| Compound | Space group | System | Functional | Volume [Å³ per atom] | measured |
|---|---|---|---|---|---|
| Li5BiO | F-43m | at 4 GPa | r2SCAN+D4 | 15 | - |
| MnCoSi | Pnma | - | PBEsol | 11 | volume 12.27 Å³/atom (diffraction) |
| NaLiCo2O4 | Pmm2 | [001] axis strained uniaxially by -1.6% | PBEsol | 9 | - |
| SnSi3Ge4 | Cm | Cm chemical order, 38% hetero-pairs | GFN1-xTB (tight binding) | 24 | - |
| wurtzite AlN | P63mc | - | PBE+SOC | 11 | volume 10.43 Å³/atom (diffraction) |
| Ga5AlN6 | P31m | - | GFN1-xTB (tight binding) | 13 | - |
| CaIrO3-type Ga2O3 | Cmcm | - | PBEsol | 9 | Ga2O3 (C2/m): volume 10.44 Å³/atom (273 K, diffraction) |
| NdNiPdAl3 | P63/mmc | -1% biaxial strain in the (0001) plane | PBEsol | 17 | - |
| 2H delafossite CuAlO2 | - | - | CHGNet 0.3.0 (machine-learned potential) | 10 | volume 9.99 Å³/atom (diffraction) |
| SnGe | P3m1 | under biaxial strain of -1.2% in the (0001) plane | GFN1-xTB (tight binding) | 28 | - |
| MnPdCo2 | P4mm | [001] axis strained uniaxially by -0.75% | PBE | 13 | - |
| SrPb3 | Pm-3m | -3% biaxial strain in the (001) plane | PBEsol | 29 | unstrained SrPb3 (P4/mmm): volume 30.84 Å³/atom (diffraction) |